Computed values

Task: estimate the DFT-HSE06 result for monoclinic LaSc3Te6 (No. 11).
Answer: theoretical bandgap energy 0.53 eV

Q: What does r²SCAN+rVV10 give for cubic Ti2NbPd (No. 225) (remark: the magnetic order is undecided)?
A: The largest atomic magnetic moment is 0.10 μB, the net magnetization is 0.03 T, the spin polarization ratio at the Fermi energy (absolute value) is 13 % and the energy change from FM to the most stable non-FM ordering is 1 meV per magnetic atom.

Q: What does DFT-r2SCAN give for a (10-10) slab of hexagonal PuPt5 (No. 191) (remark: on the PuPt side of (10−10), S next to Pt and Pu, H to Pt)?
A: The adsorption energy ΔE_ads of H2S dissociated into neighboring fragments, calculated with r2SCAN is -3.21 eV.

Task: estimate the DFT-r2SCAN result for Ba3In2O6 (I4/mmm).
Answer: V/N 17.4 Å3/atom
In experiments on it, the volume is 17.33 Å³/atom (diffraction).